DFT (r2SCAN) predicts that the yttrium thorium hydride YTh2H6 (space group #189) has a calculated electronic band gap of 0.00 eV.

hybrid DFT (HSE06) gives ordered Ba0.25Sr0.75TiO3 (space group #107) a calculated band gap including spin-orbit coupling of 3.34 eV. As measured, Ba0.25Sr0.75TiO3 (alloy, Pm-3m) has a band gap of 3.4 eV (film, UV-vis spectrophotometry).

r2SCAN+rVV10 predicts that LiAg3Si2O6 (space group #12) has a ρ of 6.46 g/cc, an energy relative to the most stable decomposition products of 18 meV per atom and an atomisation energy per atom of 5.04 eV atom⁻¹.

HSE06, on the structure from r2SCAN, of the electrons alone, at long wavelengths gives Gd2O3 (gadolinium sesquioxide) (space group #12) a real part of the refractive index of 2.017 and a Δn of 0.050. When Gd2O3 (C, Ia-3) is measured, the refractive index is 1.977 (at 589 nm).